Calculated properties

PET-OMAD-S (machine-learned potential) predicts that chalcopyrite ZnGeP2 [I-42d] (+2% uniaxial strain along [110]) has a V/N of 20 Å3/atom. In experiments on unstrained ZnGeP2 (I-42d), the volume is 20.05 Å³/atom (diffraction). SevenNet-0+D3(BJ) (machine-learned potential) predicts that K2SrBe2F8 [R-3m] has a V/N of 13 Å3/atom. r²SCAN predicts that Au1 Cu2 La1 [R3m] has a V/N of 20 Å3/atom. r²SCAN predicts that S4 Ta1 V1 [P2_12_12] has a V/N of 18 Å3/atom.